| formula | symmetry | case | theory | remark | result | lab value |
|---|---|---|---|---|---|---|
| Pb2TiNbO6 | P4/mmm | -1.5% biaxial strain in the (001) plane | PBE | - | DOS within ~0.2 eV of EF 0.246 states/eV per atom; E_strain 6.709 meV per atom; average in-plane stress (tensile positive) -5.370 GPa | - |
| OsZrSr₃O₇ | I4mm | - | optB88-vdW | doubtful | maximum local spin moment 0.066 Bohr magnetons | - |
| ordered Cd₀.₂Zn₀.₈S | R3m | - | PW91 | - | directionally averaged hole effective mass (harmonic mean) 0.544 m0 | - |
| hafnium indium carbide MAX phase | - | - | optB88-vdW | doubtful: it includes the strain energy of another functional's geometry | formation energy from the elements -0.8 eV/atom | - |
| CoIrRu | Imm2 | [001] axis strained uniaxially by -1.6% | PBE | - | total magnetic moment per atom 0.3 μ_B/atom | - |
| AlInGa4P4As2 | Cm | -1% biaxial strain in the (100) plane | MACE-MPA-0 (machine-learned potential) | - | volume per atom 22 Å^3/atom | - |
| TaHf | Cmmm | - | PBE | - | DOS within ~0.2 eV of EF 1.685 states/eV per atom; average Fermi velocity 4.037 10⁵ m/s | - |
| AlGaNAs | P3m1 | (0001)-plane biaxial strain: -3% | PBEsol | - | out-of-plane strain ε⊥ for the (0001) orientation 1.831 % | - |
| Ga₆TeS₂Se₃ | P321 | (0001)-plane biaxial strain: -3.6% | PBE+D3(BJ) | - | out-of-plane strain ε⊥ for the (0001) orientation 2.239 % | - |
| Pb3ZrTi2O9 | Pm | -1% uniaxial strain along [010] | MACE-MPA-0+D3(BJ) (machine-learned potential) | - | volume per atom 14 Å^3/atom | - |
| ordered Ge₀.₇₅Sn₀.₂₅ | P-4m2 | - | GFN1-xTB (tight binding) | - | bulk modulus K 69 GPa | - |
| CaIn2Si2O8 | P-3c1 | - | PBE | - | ρ 3.795 g/cm³; average nearest-neighbor distance ⟨dNN⟩ 1.754 Å; cell parameter a 5.395 Å; lattice constant c 15.76 Å; avg. NN distance at the In site (4 neighbors) 2.069 Å | - |
| CsCl-type RhTi | - | - | PBEsol | - | volume per atom 15 Å^3/atom | RhTi (P4/mmm): volume 14.60 Å³/atom (diffraction) |
| simple cubic bismuth | - | - | LDA | doubtful | average Fermi velocity 17.20 10⁵ m/s | - |
| CoFe | Imma | started as Imma | MEAM (force field) | - | volume per atom 12 Å^3/atom | CoFe (Pm-3m): volume 11.66 Å³/atom (diffraction) |
| Ca2Y2CAs2 | P-6m2 | +4.5% shear strain between [0001] and [1-100] | PBEsol | doubtful | DOS within ~0.2 eV of EF 0.107 states/eV per atom | - |